DFT results

| crystal | symmetry | system | theory | volume [Å³ per atom] | experimental value |
|---|---|---|---|---|---|
| BaLaPd2P2 | P-3m1 | at 6 GPa | r2SCAN+SOC | 21 | - |
| AgZn2InO4 | I-42m | -2% uniaxial strain along [110] | r2SCAN | 14 | - |
| Ba2AuCuP2 | P-6m2 | - | r2SCAN+rVV10 | 24 | - |
| NiSiO3 | R3c | - | HSE06 | 8 | - |
| BaZnSn | C2/m | - | HSE06 | 29 | BaZnSn (P63/mmc): volume 31.37 Å³/atom (diffraction) |
| K2LiAlH6 | Fm-3m | - | SevenNet-l3i5 (machine-learned potential) | 12 | - |
| Pb3STe2 | I4/mmm | - | r2SCAN | 32 | - |
| NaMg2AlS4 | I-42m | - | MACE-MPA-0 (machine-learned potential) | 23 | - |
| SrCa3Ag6In2 | R3m | - | PET-MAD-S 1.6 (machine-learned potential) | 24 | - |
| alpha-NaFeO2-type SrHfN2 | - | - | LDA | 14 | - |
| ZnLaCoAl2 | P4/mmm | - | LDA | 18 | - |
| AuAs | P21/m | - | PET-OMat-S (machine-learned potential) | 20 | - |
| HfTiCSb | P63mc | - | PET-OMat-S (machine-learned potential) | 16 | - |
| Rb2Li2OBr2 | I4/mmm | - | BLYP+D3 | 27 | - |
| Na2BaSrAs2 | P-4m2 | - | r2SCAN | 33 | - |
| NiAs-type barium oxide | - | -2.4% uniaxial strain along [1-100] | PBEsol | 20 | - |